Simulation summary

r2SCAN run on SiGe7 (P-4m2), at 3 GPa finished: ΔV/V_0 = -3.605 %
PBEsol+SOC run on GdAgSe₂ (I4₁md), P = 6 GPa finished: net magnetization = 1.74 μ_B/atom
PBEsol run on KTiSe₂ (C2/c) finished: net magnetization = 0.25 μ_B/atom
r2SCAN+rVV10 run on NbVS2Se2 (P-3m1) (remark: without LO-TO splitting) finished: highest optical phonon frequency at Γ = 404 cm-1
r2SCAN+SOC run on ZrV₂SiC₄ (P3m1), in the unit cell of ZrMo₂SiC₄ finished: net magnetization = 0.25 μ_B/atom
EAM (force field) run on Pt₇Cu (Fm3̄m), P = 2.5 GPa finished: cell volume per atom = 14.4 Å³/atom [experimental value: Pt7Cu (Fm-3m) at ambient pressure: volume 14.77 Å³/atom (diffraction)]
B3LYP run on Ba₂Lu₂S₅ (Ima2) finished: calculated bandgap = 3.35 eV
HISS run on CoPtNi₂Al₄ (I4mm) finished: density of states within about 0.2 eV of the Fermi energy = 0.289 states/eV per atom